Computed values

Cd5MgS4Te2 (P3m1) by PBEsol => atomic volume 27.3 Å³/atom
hcp magnesium metal, -3.6% uniaxial strain parallel to [11-20] by MS-B86bl => atomic volume 23.0 Å³/atom [experimental value: unstrained Mg (P63/mmc): volume = 23.24 Å³/atom (diffraction)]
Al2AsGa2Sb3 (Pmm2) by LDA => atomic volume 26.5 Å³/atom
C3NTi2V2 (Cmmm) by PBEsol => atomic volume 9.2 Å³/atom
cubic perovskite strontium ferrate(IV) (Pm-3m), +1.5% uniaxial strain parallel to [001] by r2SCAN => atomic volume 11.3 Å³/atom
B11 CuTi, (100) in-plane biaxial strain of -1.2% by PET-OMAD-S (machine-learned potential) => atomic volume 13.7 Å³/atom [experimental value: unstrained CuTi (P4/nmm): volume = 14.22 Å³/atom (diffraction)]
ordered HgSe0.5Te0.5 (I-42d) by PBEsol => atomic volume 31.7 Å³/atom
Nb2VZn (P4/mmm) by r2SCAN+rVV10 => atomic volume 15.7 Å³/atom